- In₂S₃ (No. 55), Se at the S position (Se_S) (site 2 of 3), 1 in 24: r2SCAN+D3(BJ) a 9.585 Å, b-axis lattice constant 13.22 Å, unit-cell edge length c 3.803 Å, avg. dopant–NN distance (3 neighbors) 2.640 Å, change in average atomic volume 0.660 %
- In₅Ga₂P₄As₃ (No. 8): r2SCAN a 18.07 Å, b-axis lattice constant 4.140 Å, unit-cell edge length c 10.16 Å
- Ta₄W₂Mo₃ (No. 164): r2SCAN a 4.539 Å, unit-cell edge length c 8.371 Å, crystal density 15.34 g/cc, average nearest-neighbor distance 2.734 Å, minimum atomic pair distance r_min 2.695 Å
- TaW₄N₅ (No. 187), Se at the N position (Se_N) (site 1 of 3), 1 in 20: r2SCAN a 2.866 Å, unit-cell edge length c 15.56 Å, avg. dopant–NN distance (6 neighbors) 2.619 Å, change in average atomic volume 7.446 %
- V₄SiSb₂ (No. 15), Ge at the Si position (Ge_Si), 1 in 4: r2SCAN a 10.90 Å, b-axis lattice constant 9.851 Å, unit-cell edge length c 4.674 Å, avg. dopant–NN distance (10 neighbors) 2.481 Å, change in average atomic volume 0.448 %
- beta-SrSi2 (I41/amd), Zr substituting for Sr, 1 in 10: r2SCAN a 4.410 Å, unit-cell edge length c 13.66 Å, avg. dopant–NN distance (12 neighbors) 3.152 Å, change in average atomic volume -2.778 %
- SrPt₃Al₂ (No. 191): r2SCAN a 5.702 Å, unit-cell edge length c 3.889 Å; vs observed: a = 5.663, c = 3.894 Å (293 K, diffraction)
- V₅Se₄ (No. 87), Au at the vanadium position (Au_V) (12-fold site), 1 in 15: r2SCAN a 9.390 Å, unit-cell edge length c 3.290 Å, avg. dopant–NN distance (12 neighbors) 2.748 Å, change in average atomic volume 1.120 %
- CaO (P63/mmc), F substituting for O, 1 in 16: r2SCAN a 4.011 Å, unit-cell edge length c 4.769 Å, avg. dopant–NN distance (5 neighbors) 2.440 Å, change in average atomic volume 1.482 %
- TaN (No. 189), Na at the Ta position (Na_Ta) (6-fold site), 1 in 18: r2SCAN a 5.219 Å, unit-cell edge length c 2.916 Å, avg. dopant–NN distance (6 neighbors) 2.250 Å, change in average atomic volume 0.432 %
- Y3Sc5N8 (C2/m), C substituting for N (site 1 of 4), 1 in 16: r2SCAN a 21.64 Å, b-axis lattice constant 3.296 Å, unit-cell edge length c 5.724 Å, avg. dopant–NN distance (6 neighbors) 2.352 Å, change in average atomic volume 0.758 %
- Zr₂Mo₃Ge₄ (No. 14): r2SCAN a 6.846 Å, b-axis lattice constant 6.872 Å, unit-cell edge length c 6.754 Å, crystal density 8.452 g/cc, average nearest-neighbor distance 2.594 Å, angle β between the conventional lattice vectors a and c 109.8 degrees
- K₂NbRuO₆ (No. 225): r2SCAN a 7.861 Å
- VNi₅In (No. 123): r2SCAN a 3.516 Å, unit-cell edge length c 7.329 Å
- Be2BO3F (R-3c), Se substituting for O, 1 in 18: HSE06 a 4.457 Å, unit-cell edge length c 25.02 Å, average distance from the impurity site to its closest neighbour 1.915 Å, change in average atomic volume 1.343 %
- Fr₄HgAs₂ (No. 12): HSE06 a 11.17 Å, b-axis lattice constant 6.450 Å, unit-cell edge length c 10.55 Å, crystal density 5.799 g/cc, average nearest-neighbor distance 3.222 Å, mean As NN distance 2.501 Å
- RbAlS2 (Ama2), Te substituting for S (5-fold site), 1 in 16: HSE06 a 5.869 Å, b-axis lattice constant 12.62 Å, unit-cell edge length c 7.207 Å, avg. dopant–NN distance (2 neighbors) 2.620 Å, change in average atomic volume 2.661 %
- YPb₃ (No. 221): r2SCAN a 4.862 Å, crystal density 10.27 g/cc, average nearest-neighbor distance 3.438 Å, mean Y–neighbor distance (12 nearest neighbors) 3.438 Å; vs observed: a = 4.813 Å (experimental value quoted from Havinga et al. 1970)
- Sr₂MgSO₆ (No. 225), Li at the Mg position (Li_Mg), 1 in 4: r2SCAN a 7.538 Å, avg. dopant–NN distance (6 neighbors) 2.120 Å, change in average atomic volume 0.376 %
- Mn₃Fe₈Si₅ (No. 221), Ge at the Si position (Ge_Si) (site 3 of 3), 20% Ge: PBEsol a 5.531 Å, avg. dopant–NN distance (8 neighbors) 2.414 Å, change in average atomic volume 1.384 %
- HfWSi (Pnma), Ni substituting for W, 1 in 8: r2SCAN a 6.873 Å, b-axis lattice constant 3.517 Å, unit-cell edge length c 8.080 Å, avg. dopant–NN distance (6 neighbors) 2.605 Å, change in average atomic volume -0.997 %
- Ba₄SrIn₆ (No. 187), Ga at the In position (Ga_In) (10-fold site), 1 in 18: r2SCAN a 6.322 Å, unit-cell edge length c 11.36 Å, avg. dopant–NN distance (10 neighbors) 3.432 Å, change in average atomic volume -0.987 %
- Sr₂InTaO₆ (No. 12): r2SCAN a 9.941 Å, b-axis lattice constant 5.755 Å, unit-cell edge length c 5.795 Å
- LaAg₆Al₂ (No. 123): r2SCAN a 4.548 Å, unit-cell edge length c 8.584 Å
- Cr₄Fe₅ (No. 139), Co at the Cr position (Co_Cr), 1 in 12: r2SCAN (remark: doubtful) a 8.612 Å, unit-cell edge length c 2.903 Å, avg. dopant–NN distance (14 neighbors) 2.654 Å, change in average atomic volume 4.386 %
- PtNb2S4Se2 (C2/m): r2SCAN+D3(BJ) a 12.17 Å, b-axis lattice constant 3.308 Å, unit-cell edge length c 9.936 Å, crystal density 6.111 g/cc, average nearest-neighbor distance 2.424 Å, angle β between the conventional lattice vectors a and c 115.0 degrees
- Mg₅Pd₄Sn (No. 123), In at the Mg position (In_Mg) (site 3 of 3), 1 in 20: r2SCAN a 3.138 Å, unit-cell edge length c 17.72 Å, avg. dopant–NN distance (4 neighbors) 2.740 Å, change in average atomic volume 0.890 %
- SnGe₅Te₆ (No. 8), Al at the Ge position (Al_Ge) (site 4 of 5), 1 in 15: r2SCAN a 7.817 Å, b-axis lattice constant 4.229 Å, unit-cell edge length c 20.86 Å, avg. dopant–NN distance (6 neighbors) 2.955 Å, change in average atomic volume -0.764 %
- Fe6GaSi (P4/mmm): PBEsol a 3.954 Å, unit-cell edge length c 5.620 Å, crystal density 8.180 g/cc, average nearest-neighbor distance 2.411 Å, mean Si–neighbor distance (8 nearest neighbors) 2.396 Å
- Ba₂Ga₃Al (No. 69): r2SCAN a 8.884 Å, b-axis lattice constant 10.34 Å, unit-cell edge length c 15.38 Å
- L12 AuCu₃, Fe at the Au position (Fe_Au), 1 in 8: r2SCAN a 3.720 Å, avg. dopant–NN distance (12 neighbors) 2.576 Å, change in average atomic volume -1.099 %
- moganite (SiO2) (C2/c): r2SCAN a 13.79 Å, b-axis lattice constant 4.867 Å, unit-cell edge length c 8.714 Å